Calculations on cubic perovskite CaSnO3 in Pm-3m, no. 221 with r2SCAN50 yield a calculated Eg^dir of 8.828 eV.
Calculations on Mg6ZnO7 in R-3m, no. 166 (at 8 GPa) with PBEsol yield a calculated Eg^dir of 3.781 eV.
With r2SCAN0+SOC, we obtain for MgTiO3 in Pnma, no. 62 (on the lattice of MgSiO3) a calculated Eg^dir of 5.354 eV. When unstrained MgTiO3 (geikielite, R-3) is measured, the band gap is 3.7 eV.
Calculations on Na2MgC2O6 in R-3m with HSE06 yield a calculated Eg^dir of 5.517 eV.
Calculations on NaS in P-1, no. 2 with evGW@r2SCAN yield a calculated Eg^dir of 4.921 eV.
Calculations on Cs2SbOF5 in I4mm, no. 107 (on the lattice of Cs2BiOF5) with evGW0@r2SCAN yield a calculated Eg^dir of 7.256 eV.
With r2SCAN-L, we obtain for Mg2Zn2S3Se in Pm (-0.8% uniaxial strain along [010]) a calculated Eg^dir of 2.605 eV.
With PBEsol, we obtain for KHS in P21/m, no. 11 a calculated Eg^dir of 3.215 eV.
With mBJ, we obtain for Cd2Si2AsP3 in C2 a calculated Eg^dir of 1.990 eV.
With rVV10, we obtain for BiSbSe2Te in P21/m (at 1 GPa) a calculated Eg^dir of 0.254 eV. When BiSbSe2Te (tetradymite solid solution, R-3m) at ambient pressure is measured, the band gap is 0.3 eV (77 K, scanning tunneling spectroscopy).
With r2SCAN, we obtain for CdGa4As4Te in R3m, no. 160 (remark: doubtful: the gap is so narrow that the bands may be crossed or inverted) a calculated Eg^dir of 0.032 eV.
Calculations on BaPbGe2O6 in Fm-3m with HSE12 yield a calculated Eg^dir of 2.036 eV and a harmonic average of the effective mass of holes over crystal directions of 0.881 m0.
With DD-RSH-CAM+SOC, we obtain for Zn2HfO4 in C2/m a calculated Eg^dir of 6.156 eV.
With DD-RSH-CAM, we obtain for SnH4 in I-43m a calculated Eg^dir of 9.044 eV.
Calculations on Zn2GeO4 in I-42d, no. 122 (on the lattice of Zn2SiO4) with HSE06 yield a calculated Eg^dir of 4.144 eV. Measurements on unstrained Zn2GeO4 (R-3) find a band gap of 4.68 eV.
Calculations on NaGeO6I in P312, no. 149 (-3% biaxial strain in the (0001) plane) with sX-LDA yield a calculated Eg^dir of 6.122 eV, a strain energy of 28.59 meV atom⁻¹ and an average in-plane normal stress (+ tensile, − compressive) of -13.06 GPa.
With HSE06+D3(BJ), we obtain for HfSSe in P3m1 a calculated Eg^dir of 2.436 eV.
With vdW-DF-cx, we obtain for ZnGaAsS in R3m, no. 160 (+2.25% biaxial strain in the (0001) plane) a calculated Eg^dir of 1.010 eV.
With HSE06+D3(BJ), we obtain for TeSe2 in C2/m, no. 12 (-4.5% biaxial strain in the (100) plane, other dimensions held) a calculated Eg^dir of 1.445 eV, a strain energy of 37.31 meV atom⁻¹ and an average in-plane normal stress (+ tensile, − compressive) of -4.868 GPa.
With HSE06, we obtain for SrCa2Se3 in P-3m1 a calculated Eg^dir of 3.886 eV.
With HSE06, we obtain for tetragonal SiS2 in I-42d, no. 122 (+1.12% shear strain between [110] and [001]) a calculated Eg^dir of 4.352 eV.
Calculations on ICl in Cmcm, no. 63 with LDA yield a calculated Eg^dir of 1.607 eV.
Calculations on γ-Ge3N4 in Fd-3m (-1% uniaxial strain along [001]) with HSE06 yield a calculated Eg^dir of 3.428 eV, a strain energy of 0.967 meV atom⁻¹ and a uniaxial stress (tension positive) of -3.151 GPa.
Calculations on BeZnSeTe in P3m1, no. 156 (at 1 GPa) with PBEsol yield a calculated Eg^dir of 1.358 eV.
With HISS, we obtain for Cu2InAlS4 in I-42m (-3% uniaxial strain along [001]) a calculated Eg^dir of 2.391 eV, a strain energy of 3.151 meV atom⁻¹ and a uniaxial stress (tension positive) of -1.659 GPa.
With r2SCAN0, we obtain for SrPbTeO6 in P312 (+1.5% shear strain between [0001] and [11-20]) a calculated Eg^dir of 4.473 eV.
With HSE06, we obtain for Rb2PdF3Cl in Amm2, no. 38 (+4.5% shear strain between [001] and [010]) a calculated Eg^dir of 3.799 eV, a strain energy of 1.955 meV atom⁻¹ and a τ of 0.592 GPa.
With GW (G0W0@HSE06), we obtain for CaIn2TiO6 in R3, no. 146 a calculated Eg^dir of 4.803 eV.
With HSE03, we obtain for BaMgSe2 in Cmcm, no. 63 a calculated Eg^dir of 2.860 eV.
Calculations on BaAg2SnS2Se2 in C2, no. 5 (+2% biaxial strain in the (001) plane) with HSE06 yield a calculated Eg^dir of 1.802 eV, a strain energy of 3.008 meV atom⁻¹ and an average in-plane normal stress (+ tensile, − compressive) of 0.850 GPa.
With TM, we obtain for WO3 in P-421m (-1.5% biaxial strain in the (100) plane) (remark: doubtful: the cells may differ in a second way, such as a distortion that only some of them made, so their differences needn't come from the stated change) a calculated Eg^dir of 1.815 eV. As measured, unstrained WO3 (P21/c) has a smallest direct gap of 3.5 eV (direct optical gap, photoelectrochemical).
With LDA, we obtain for 2H-WSe2 (+6.75% shear strain between [1-100] and [11-20]) a calculated Eg^dir of 1.577 eV. Experiment gives unstrained WSe2 (P63/mmc) a smallest direct gap of 1.69 eV (0 K, reflectance of the A exciton).